## GaGeHf4Si2 in P-6m2
PET-MAD-S 1.6 (machine-learned potential) results
shear modulus (Hill average): 44.36 GPa
Young's modulus (Hill average): 117.0 GPa
elastic constant C11: 131.8 GPa
elastic constant C12: 87.05 GPa
elastic constant C13: 92.88 GPa
elastic constant C33: 165.6 GPa

## FePTa4 in P4/mcc, +2.4% biaxial strain in the (001) plane, other dimensions held
SOGGA results
density of states within about 0.4 eV of the Fermi level: 0.863 states/eV per atom

## beta-NbPt3
PET-OMAD-S (machine-learned potential) results
volume: 15.4 Å³ per atom
experiment: volume 15.35 Å³/atom (diffraction)

## FeIr2Mo in Pmmm
TM results
remark: not the ground state
density of states within about 0.2 eV of the Fermi level: 0.712 states/eV per atom
mean Fermi velocity: 4.391 10⁵ m/s
spin polarisation near the Fermi level: -4.17 %
largest spin moment on one atom: 2.537 μB

## C20H17ClN2O4 in P1, at 2 GPa
vdW-DF-cx results
calculated smallest direct gap: 3.189 eV

## MnAu2Sn in Fm-3m, -0.75% uniaxial strain along [111]
MS2 results
density of states within about 0.2 eV of the Fermi level: 0.263 states/eV per atom
mean Fermi velocity: 9.002 10⁵ m/s
spin polarisation near the Fermi level: -30.46 %
largest spin moment on one atom: 3.981 μB
energy relative to the unstrained cell: 0.287 meV/atom
uniaxial stress, positive in tension: -0.777 GPa

## AlLuPd in Pnma, -1.5% uniaxial strain along [001]
PET-OMAD-S (machine-learned potential) results
volume: 18.5 Å³ per atom

## Nb7Ru in Im-3m, +1.5% uniaxial strain along [001]
HSE06 results
calculated band gap: 0.00 eV

## Sc3Au4 in I4/mmm
r²SCAN results
volume: 19.4 Å³ per atom

## N4Ti3V2 in C2/m, at 4 GPa
r²SCAN results
longest distance from V to its first shell of neighbours: 2.083 Å
change in volume: -1.464 %

## ordered Sc2Cd0.5Zn0.5Cu in R-3m
PET-MAD-S 1.6 (machine-learned potential) results
formation energy: -0.32 eV per atom

## AgBa2MoO6 in C2/m
LDA results
density of states within about 0.2 eV of the Fermi level: 0.337 states/eV per atom